Computed values

cubic sulfur hexafluoride (space group Im-3m, no. 229), at 6 GPa / vdW-DF / V/N: 12 Å3/atom; vs observed: SF6 (C2/m) at ambient pressure: volume = 12.64 Å³/atom (diffraction)
hexagonal GdAgO₂ (space group P6₃/mmc, no. 194) / PBEsol+SOC / maximum site-projected spin moment: 6.721 Bohr magnetons / largest orbital moment magnitude on any atom: 0.021 Bohr magnetons
MgV3O8 (space group C2/m) / GGA-PBEsol / net magnetic moment μ: 0.1 Bohr magnetons per atom
rhombohedral K₂CdSnCl₆ (space group R3, no. 146) / r²SCAN / K_0: 28 GPa
Ca2GeSb2 (space group Cmc21) / PBEsol+D3(BJ) (remark: doubtful: the gap is so narrow that the bands may be crossed or inverted) / calculated band gap: 0.1 eV
monoclinic C₅H₁₁NO₂ (space group P2₁/c, no. 14), at 2 GPa / HSE06+D3(BJ) / effective mass of electrons: 3.10 mₑ
trigonal Mo₃Co₄Sn₂ (space group P-3m1, no. 164), +2.25% shear deformation between [1-100] and [0001] / SCAN+rVV10 / calculated band gap: 0.0 eV
orthorhombic MnPt₃O₆ (space group Cmmm, no. 65) / MACE-MPA-0 (machine-learned potential) (remark: not the ground state) / V/N: 12 Å3/atom
tetragonal Nb₃W₄Mo (space group P4/mmm, no. 123), -3% [110] uniaxial strain / SCAN+rVV10 / V/N: 16 Å3/atom
InMgTiCl6 (space group P312) / SevenNet-l3i5 (machine-learned potential) / ΔE_f: -1.6 eV per atom
cubic EuPd₅ (space group F-43m, no. 216) / GGA-PBEsol / mass per unit volume: 11.11 g cm⁻³ / average nearest-neighbor distance ⟨d_NN⟩: 2.769 Å / a: 7.423 Å / mean bond length between the Eu site and its 16 nearest neighbours: 3.112 Å
trigonal KScSe₂ (space group P3m1, no. 156) / GGA-PBEsol / V/N: 28 Å3/atom